First-principles data

crystal & symmetry & case & experiment & method & result \\
\hline
K2CuBr3 & Pnma & - & - & HSE06 hybrid DFT & computed largest gap near EF 3.636 eV; computed energy separation between the highest filled and lowest empty states 3.636 eV \\
Mg2RhAl3 & P63/mmc & (10-10) surface, 4.5 Å film & - & HSE06 hybrid DFT & work function Φ 3.83 eV \\
Rh3PtAl4 & P4/mmm, no. 123 & - & - & optB88-vdW & computed band gap Eg 0.00 eV \\
TiNbCN & P-6m2, no. 187 & - & TiNbCN (alloy, Fm-3m): Young's modulus 460 GPa (sound velocity) & DFT (PBEsol) & electronic density of states near the Fermi level (within about 0.4 eV) 0.485 states/eV per atom; Voigt–Reuss–Hill shear modulus 86.65 GPa; VRH-averaged elastic modulus E 232.3 GPa; C11 318.2 GPa; C12 257.2 GPa; C13 107.1 GPa \\
Zr2PdAl & - & film, in (110) orientation,, ~11 Å thick, outermost Al replaced by Ga & - & r2SCAN meta-GGA & work function Φ 3.86 eV \\
Ta2GeO6 & Cc, no. 9 & In(Ge) defect, 1 out of 4 & - & r2SCAN meta-GGA & a 16.94 Å; cell parameter along the b axis 4.860 Å; lattice parameter c 5.552 Å; mean distance between the dopant and its 3 nearest neighbours 2.242 Å; ΔV_atom/V_atom 0.402 % \\
GaSn7Si6Ge10 & P1, no. 1 & mid pair & - & r2SCAN meta-GGA & a 10.70 Å; cell parameter along the b axis 10.70 Å; lattice parameter c 10.98 Å; shortest Ga–Ga distance 4.082 Å \\
Sc2AgGa(110) slab & P4/mmm, no. 123 & 7.0 Å thick layer & - & r2SCAN meta-GGA & electronic density of states near the Fermi level (within about 0.2 eV) 0.980 states/eV per atom \\